| compound | space group | theory | ΔH_f [eV per atom] | expt. |
|---|---|---|---|---|
| orthorhombic CsGeB₃O₇ | Pna2₁, #33 | optB86b-vdW | -2.4 | - |
| ε-Cu3Sn | Cmcm | HSE06 hybrid DFT | -0.1 | Cu3Sn (ε): formation enthalpy -31 kJ/mol (298 K) |
| monoclinic TaNi₃ intermetallic | P2₁/m, #11 | DFT (PBE) | -0.4 | - |
| β-Ge3N4 | P63/m | MACE-MPA-0 (a learned potential that was trained on PBE), at its own relaxed structure and not DFT's | 0.0 | Ge3N4 (phase not stated): formation enthalpy -15.1 kcal/mol (298 K) |
| B11 TiAg | P4/nmm | rev-vdW-DF2 | -0.1 | formation enthalpy -3.199 kJ/mol (powder, direct synthesis calorimetry) |
| Na3As-type trisodium antimonide | - | BEEF-vdW | -0.4 | formation enthalpy -197.6 kJ/mol |
| orthorhombic Cs₂HgSn₃S₈ (cesium mercury tin sulfide) | P2₁2₁2₁, #19 | r2SCAN+rVV10, corrected for spin-orbit coupling | -0.8 | - |
| tetragonal CeCu₂Si₂ (cerium copper silicide) | I4/mmm, #139 | r2SCAN meta-GGA | -0.6 | - |
| cubic Ru₂TiSi (ruthenium titanium silicide) | Fm3̄m, #225 | LAK | -1.0 | - |
| tetragonal erbium(III) phosphate | I4₁/amd, #141 | DFT (PBE) | -3.0 | formation enthalpy -1985 kJ/mol, or -3.429 eV/atom (powder, 298 K, oxide-melt drop solution calorimetry) |
| tetragonal Ba₂Cu₃O₄Cl₂ | I4/mmm, #139 | DFT-LDA | -1.8 | - |
| cubic potassium trifluoromanganate | - | vdW-DF-cx | -2.6 | - |